First-principles data

- WReS₂Se₂ in P6̄m2, -1.6% biaxial strain in the (11-20) plane: PBE+D3(BJ) cell parameter a 3.116 Å, lattice constant c 12.43 Å, ρ 9.312 g cm⁻³, average nearest-neighbor distance ⟨dNN⟩ 2.460 Å, smallest first-neighbour distance of tungsten 2.396 Å, longest W–neighbour distance in the first coordination sphere 2.408 Å
- YAlO₃ in R32, +2.4% uniaxial strain along [1-100]: HSE06 hybrid DFT computed Eg (direct) 5.835 eV
- HfTaSe₄ in C2/m, on the lattice of HfVSe4: PBE+D3(BJ) average DOS within approximately ±0.2 eV of the Fermi level 0.345 states/eV per atom
- FeNiB2 in Imma, +4.5% biaxial strain in the (001) plane: DFT (PBEsol) mean atomic volume 8.2 Å³ per atom
- CdCoO₃ in P4/mmm: PET-OMat-S (machine-learned potential) mean atomic volume 10.9 Å³ per atom
- Ba₂ZrGeO₆ in Amm2: r2SCAN+rVV10 E_f -3.06 eV atom⁻¹
- SnZrS₄ in P3̄m1: r2SCAN+D3(BJ) ρ 4.105 g cm⁻³, average nearest-neighbor distance ⟨dNN⟩ 2.566 Å, cell parameter a 3.664 Å, ⟨d⟩ from the Sn site to its 6 NNs 2.570 Å
- Sn6SSe5 in Amm2, -1% biaxial strain in the (001) plane: DFT-LDA computed VBM–CBM gap 0.00 eV
- HfTiSi2 in P21/m: SevenNet-l3i5 (machine-learned potential) mean atomic volume 16.2 Å³ per atom
- B₃Ta₃N₈ in P6̄: DFT (PBEsol) computed Eg (direct) 1.637 eV
- LuTaO₄ in P4̄m2, at 3 GPa: DFT (PBEsol) volume change -1.455 %
- TiTaSiGe in Pmm2, +2% uniaxial strain along [010]: PET-OMat-S (machine-learned potential) mean atomic volume 16.1 Å³ per atom
- ZnSe in P6₃mc, on the lattice of ZnS: HSE06@PBE computed Eg (direct) 3.110 eV; vs experiment: ZnSe (F-43m): band gap 2.7 eV (p-type)
- hcp Pd in P63/mmc: r2SCAN+rVV10 mean atomic volume 14.8 Å³ per atom; vs experiment: Pd (Fm-3m): volume 14.71 Å³/atom (diffraction)
- ordered Ge₀.₁₂₅Si₀.₈₇₅ in P4̄m2, -1% biaxial strain in the (001) plane: GFN1-xTB (tight binding) mean atomic volume 22.0 Å³ per atom
- HfSnSe₄, isolated sheet: DFT (PBEsol) WF 5.78 eV